Simulation summary

K2NaNi3O6 in P2/m | r2SCAN+U | formation enthalpy: -1.21 eV/atom
trigonal Ca2Si3 in #156 | r2SCAN | atomic volume: 23.8 Å3/atom
pyrite-type zinc(II) fluoride | r2SCAN+rVV10 | calculated Eg: 4.28 eV [measured: ZnF2 (P42/mnm): band gap = 7.0 eV]
rhombohedral CeOPZn in #166 | r2SCAN+rVV10 | atomic volume: 17.8 Å3/atom
Cs2KLaF6 in Fm-3m | r2SCAN | total magnetic moment per atom: 0.00 Bohr magnetons per atom
Rb4I3Br in R-3m | the RPA on the volume (on PBEsol's orbitals) | RPA equilibrium volume: 46.60 Å3/atom
orthorhombic C2UV in #62 | r2SCAN | exothermicity of the reaction with ice: 2.96 eV per molecule
monoclinic GeLiO5Ta in #9 | r2SCAN | ρ_calc: 5.54 g/cm³ | E_compound − E_competing phases: 15 meV/atom | crystal binding energy relative to isolated atoms: 5.96 eV/atom
HIO in Pnma | r2SCAN+D4 | atomic volume: 21.5 Å3/atom
orthorhombic Cl3NaTi in #62 | r2SCAN+U+rVV10 | calculated Eg: 1.55 eV
orthorhombic rubidium polyphosphate in #20 | r2SCAN | atomic volume: 17.2 Å3/atom [measured: RbPO3 (P21/c): volume = 16.50 Å³/atom (diffraction)]
RbAs in P3121 | HSEsol | atomic volume: 35.5 Å3/atom [measured: RbAs (P212121): volume = 34.27 Å³/atom (diffraction)]